Computed values

Within AM05, the V(N)^{×} defect (next to 1 Al and 3 Ga) in GaAlN2 in P3m1 (36 atoms per supercell) (remark: doubtful: the moment doesn't fit the electron count, so bands are partly filled on this k-mesh) is found to have a calculated widest gap near the Fermi level of 2.318 eV and a calculated gap between filled and empty levels of 0.000 eV. Cd3ZnS4 in P-43m was studied in DFT-LDA, where its calculated widest gap near the Fermi level equals 1.169 eV and its calculated gap between filled and empty levels equals 1.169 eV. The Se(Cl) defect in Cu3TeS3Cl in R3m (substituted fraction x = 1/4) was studied in GGA-PBEsol, where its calculated widest gap near the Fermi level equals 0.588 eV and its calculated gap between filled and empty levels equals 0.000 eV. MgB2TiO6 in R-3 was studied in PBE+U, where its calculated widest gap near the Fermi level equals 3.197 eV and its calculated gap between filled and empty levels equals 3.197 eV. In experiments on Al0.5In0.5P (alloy, F-43m), the smallest direct gap is 2.69 eV (film, 5 K). Within optB86b-vdW, the Ge(P) defect (next to 3 Al and 1 In) in CuPt-ordered InAlP2 in R3m (substituted fraction x = 1/14) is found to have a calculated widest gap near the Fermi level of 1.370 eV and a calculated gap between filled and empty levels of 0.000 eV. Within revPBE, Sc5Al2N7 in C2/m is found to have a calculated widest gap near the Fermi level of 0.415 eV and a calculated gap between filled and empty levels of 0.415 eV. Within r2SCAN+rVV10, Ti substituting for In in YScInN3 in Imm2 (1 in 9) is found to have a calculated widest gap near the Fermi level of 1.476 eV and a calculated gap between filled and empty levels of 0.000 eV. Experiment gives Si3N4 (P31c) an optical gap of 5.6 eV (powder, diffuse reflectance edge). Within PBE0, α-Si3N4 in P31c is found to have a calculated widest gap near the Fermi level of 6.857 eV and a calculated gap between filled and empty levels of 6.857 eV. Experiment gives AlSb (F-43m) a band gap of 1.58 eV (indirect). zinc blende AlSb was studied in r²SCAN, where its calculated widest gap near the Fermi level equals 1.545 eV and its calculated gap between filled and empty levels equals 1.545 eV. As measured, undoped Se (hexagonal, P3121) has a band gap of 1.74 eV (300 K). Within GGA-PBE, the As(Se) defect in trigonal Se (substituted fraction x = 1/27) (remark: doubtful) is found to have a calculated widest gap near the Fermi level of 0.464 eV. Cd3MgZn2S4Se2 in P3m1 was studied in PBE0, where its calculated widest gap near the Fermi level equals 2.974 eV and its calculated gap between filled and empty levels equals 2.974 eV. A neutral S vacancy (site 2 of 2) in Zn6S2Se3Te in Pm (24-atom cell) was studied in PBE0@PBE, where its calculated widest gap near the Fermi level equals 2.518 eV and its calculated gap between filled and empty levels equals 2.518 eV. A neutral Ge vacancy in MgGa2GeN4 in I-4 (40-atom cell) was studied in GGA-PBEsol, where its calculated widest gap near the Fermi level equals 1.230 eV and its calculated gap between filled and empty levels equals 0.189 eV. Within DFT-LDA, Mg3ZnO4 in Pmm2 is found to have a calculated widest gap near the Fermi level of 1.948 eV and a calculated gap between filled and empty levels of 1.948 eV. The Ge(Mg)^{×} defect in MgZnGe2O6 in R3 (40 atoms per supercell) was studied in AM05, where its calculated widest gap near the Fermi level equals 1.689 eV and its calculated gap between filled and empty levels equals 1.478 eV. Within HSE06@PBE, the Ge(Si)^{×} defect (site 2 of 2) in GeSi3O8 in C2 (24 atoms per supercell) is found to have a calculated widest gap near the Fermi level of 6.380 eV and a calculated gap between filled and empty levels of 6.380 eV. As measured, undoped SiO2 (hexagonal, P3121) has a band gap of 8.9 eV (direct). The Ga(Si) defect in low cristobalite (SiO2) (substituted fraction x = 1/8) was studied in DFT-LDA, where its calculated widest gap near the Fermi level equals 4.939 eV and its calculated gap between filled and empty levels equals 0.000 eV. ScGaAl2N4 in Pm (under +1.6% of biaxial strain in the (001) plane ({10-10} on the underlying hexagonal axes)) was studied in HSE, where its calculated widest gap near the Fermi level equals 4.160 eV and its calculated gap between filled and empty levels equals 4.160 eV. As measured, Ba0.5Sr0.5TiO3 (alloy, Pm-3m) has an optical gap of 3.05 eV (film, spin-coated at 5500 rpm on Si(100), annealed 850 C, reflectance Tauc plot). The V(Ti)^{×} defect (6-fold site) in BaSrTi2O6 in P4mm (30 atoms per supercell) was studied in HSEsol, where its calculated widest gap near the Fermi level equals 1.070 eV, its calculated gap between filled and empty levels equals 0.000 eV, its net spin moment of the cell equals 4 μB and its largest spin moment on one atom equals 0.565 μB. Experiment gives undoped LiF (Fm-3m) a band gap of 13.6 eV (direct, at zone centre). Within WC, the Zn(Li) defect in rock salt LiF (substituted fraction x = 1/27) (remark: doubtful: a missing or small moment may come from starting with too little spin, or none) is found to have a calculated widest gap near the Fermi level of 5.912 eV and a calculated gap between filled and empty levels of 0.000 eV. When BiTeCl (P63mc) is measured, the band gap is 0.77 eV (an absorption edge that doping may raise slightly, at 5 K, by infrared transmission, on thin flakes). The Sb(Te) defect in BiTeCl in P63mc (+4.5% biaxial strain in the (0001) plane (indexed on the ordered cell), 12.5% Sb doping) was studied in PBE+D4 (remark: doubtful: the moment doesn't fit the electron count, so bands are partly filled on this k-mesh), where its calculated widest gap near the Fermi level equals 0.691 eV and its calculated gap between filled and empty levels equals 0.000 eV. Experiment gives HfO2 (amorphous) a band gap of 5.7 eV (electron energy loss spectroscopy). HfO2 in Pca21 was studied in HSE06@PBE, where its calculated widest gap near the Fermi level equals 6.301 eV and its calculated gap between filled and empty levels equals 6.301 eV. Experiment gives Al0.75Ga0.25N (alloy, wurtzite, P63mc) a band gap of 5.25 eV (film, 300 K, deep-UV photoluminescence). GaAl3N4 in Pmc21 was studied in PBEsol0, where its calculated widest gap near the Fermi level equals 5.470 eV and its calculated gap between filled and empty levels equals 5.470 eV. F substituting for O (site 5 of 6) in CaFe2Si4O12 in C2 (1 in 24) was studied in WC (remark: not the ground state), where its calculated widest gap near the Fermi level equals 0.933 eV and its calculated gap between filled and empty levels equals 0.000 eV. The Si(Al) defect in AlGaMgO4 in R3m (substituted fraction x = 1/4) was studied in GGA-PBE, where its calculated widest gap near the Fermi level equals 1.308 eV and its calculated gap between filled and empty levels equals 0.000 eV. In experiments on Mg2SiO4 (forsterite, Pnma), the band gap is 7.8 eV. Mg2SiO4 in Fd-3m was studied in HSE06@PBE, where its calculated widest gap near the Fermi level equals 6.690 eV and its calculated gap between filled and empty levels equals 6.690 eV. Ca2NCl in R-3m was studied in GGA-PBEsol, where its calculated widest gap near the Fermi level equals 2.242 eV and its calculated gap between filled and empty levels equals 2.242 eV. The As(Se) defect in Cd2SeTe in P-4m2 (substituted fraction x = 1/8) was studied in HSE, where its calculated widest gap near the Fermi level equals 0.713 eV, its calculated gap between filled and empty levels equals 0.094 eV and its largest spin moment on one atom equals 0.214 μB. Within HSE06@PBE, the Te(Se)^{×} defect (site 2 of 2) in Cd4SSe2Te in Pm (biaxially strained by -1% in the (001) plane (ordered-cell indices), supercell of 32 atoms) is found to have a calculated widest gap near the Fermi level of 1.016 eV and a calculated gap between filled and empty levels of 1.016 eV. Measurements on undoped S (Fddd) find a band gap of 2.65 eV (298 K). The Br(S) defect in S in P3121 (doped at 1 in 24, biaxially strained by +1.5% in the (0001) plane) was studied in HSE06@PBE (remark: doubtful), where its calculated widest gap near the Fermi level equals 1.209 eV. The V(Li)^{×} defect (site 1 of 2) in Li2TaNbO6 in R3 (40 atoms per supercell) was studied in HSEsol, where its calculated widest gap near the Fermi level equals 4.348 eV, its calculated gap between filled and empty levels equals 0.000 eV, its net spin moment of the cell equals 1 μB and its largest spin moment on one atom equals 0.180 μB. Measurements on Al0.25Ga0.75N (alloy) find an optical gap of 4.2 eV (film, nanostructure, 10 K, approximate absorption edge, waveguide layer in GaN quantum dot heterostructure, photoluminescence excitation). Ga3AlN4 in P3m1 was studied in HSE06@PBE, where its calculated widest gap near the Fermi level equals 3.424 eV and its calculated gap between filled and empty levels equals 3.424 eV.